At the CHGNet 0.3.0+D3(BJ) (machine-learned potential) level, Be2MgS2Se (space group Cc, #9) (under uniaxial strain of +2.4% in the [001] direction, other dimensions fixed) (remark: without LO-TO splitting) shows an ω_max(Γ) of 480 cm^-1. According to SCAN, half-Heusler IrSbTi has a computed electronic band gap of 1.13 eV. Measurements on it find an optical gap of 2.4 eV (diffuse reflectance).